First-principles data

In the lab, MgSe (zinc blende, F-43m) shows a band gap of 4.05 eV (300 K). We ran DFT-HSE06 on rock-salt MgSe (Fm-3m) and found that its computed band gap is 2.61 eV.
Measurements on unstrained Al2O3 (α, R-3c) find a band gap of 8.8 eV (direct). When Al$_{2}$O$_{3}$ (R3m) (ε_[0001] = +1.6%, uniaxial) is calculated with rSCAN, the computed band gap is 4.76 eV.
As measured, LaLuO3 (Pnma) has an optical gap of 5.6 eV (at an unstated temperature, on a single crystal). When LaLuO$_{3}$ (P3m1) is calculated with HSE03, the computed band gap is 5.38 eV.
When Li2AgBi (Fm-3m) is calculated with DFT-HSE06, the computed band gap is 0.00 eV.